Crystal & Symmetry & System & measured & Theory & Remark & Result \\
\hline
zinc-blende GaP & F-43m & - & band gap = 2.27 eV (zincblende, 300 K) & DSH+SOC & - & calculated energy gap 2.33 eV \\
CuRhPt4Al6 & I4/mmm & - & - & DFT-PBEsol & - & DOS within ~0.4 eV of E_F 0.345 states/eV per atom \\
ZrSiC2 & P63mc & -0.75% biaxial strain in the (0001) plane & - & DFT-PBEsol & - & atomic volume 13.0 Å³ per atom \\
CuAu-I-type PtMn & - & -1.6% uniaxial strain along [001] & unstrained PtMn (P4/mmm): volume = 13.79 Å³/atom (diffraction) & r2SCAN+rVV10 & - & atomic volume 14.6 Å³ per atom \\
Na₃Li₂InO₄ & C2 & - & - & WC & doubtful: the cell and its end members may not have kept one structure & mixing energy relative to Li₅InO₄ and Na₅InO₄ in the C2/m structure 52.26 meV per atom \\
LiScAuGa & F-43m & - & - & PET-MAD-S 1.6 (machine-learned potential) & - & longitudinal wave velocity of the polycrystalline aggregate 4.185 km s⁻¹; polycrystalline transverse sound velocity 2.102 km s⁻¹; Debye temperature derived from elastic moduli 275.6 K \\
ZrSi & Fm-3m & - & ZrSi (orthorhombic): resistivity = 49.4 μΩ cm & DFT-PBEsol & - & electrical resistivity at 300 K 33.2 μΩ-cm \\
rhombohedral Sb & R-3m & - & - & SevenNet-0+D3(BJ) (machine-learned potential) & - & frequency of the highest optical mode at Γ in the computed cell 135.5 cm⁻¹ \\
La₃FeSb & P4mm & - & - & OFR2 & - & formation energy -0.56 eV per atom \\
ZnPbAsSb & Cc & - & - & DFT-PBEsol & without LO-TO splitting & highest optical phonon frequency at Γ 236 cm⁻¹ \\
Hf₃Ti₃In₂ & C222 & - & - & DFT-r2SCAN & - & average distance between Hf and its 12 nearest neighbours 3.049 Å \\
In₄NAs₂Sb & I-42m & at 0.5 GPa & - & DFT (LDA) & - & atomic volume 24.9 Å³ per atom \\